First-principles data

hexagonal tantalum nitride (TaN) (No. 194)
functional: r²SCAN
volume: 10.7 Å³ per atom
experiment: volume = 9.89 Å³/atom (diffraction)

tetragonal HfAsN (No. 129)
functional: HSE06
volume: 16.5 Å³ per atom

BaMgSe2 (Pmmn)
functional: HSE06
volume: 28.8 Å³ per atom

InGa2AlP4 (P-4m2), -0.5% biaxial strain in the (001) plane
functional: r²SCAN
volume: 21.5 Å³ per atom

rhombohedral W-Mo compound W4Mo3 (No. 160)
functional: EAM (force field)
volume: 15.9 Å³ per atom

L12 Pt3Sn
functional: PET-MAD-S 1.6 (machine-learned potential)
volume: 16.2 Å³ per atom
experiment: volume = 16.00 Å³/atom (diffraction)

monoclinic calcium titanium fluoride (CaTiF5) (No. 15)
functional: r²SCAN
volume: 14.9 Å³ per atom
experiment: volume = 14.94 Å³/atom (293 K, diffraction)

Ca2VO3 (Immm), +0.8% uniaxial strain along [010]
functional: PBEsol
volume: 11.9 Å³ per atom